crystal & space group & functional & result & observed \\
\hline
ordered In0.75Al0.25P & No. 6 & GW (G0W0@HSE06) & calculated min. direct gap 2.160 eV & In0.75Al0.25P (alloy, P63mc): band gap = 2.05 eV (nanostructure, 300 K, cathodoluminescence) \\
Al4PAs2Sb & R3m & DFT-r2SCAN & conduction-band effective mass 0.33 mₑ & - \\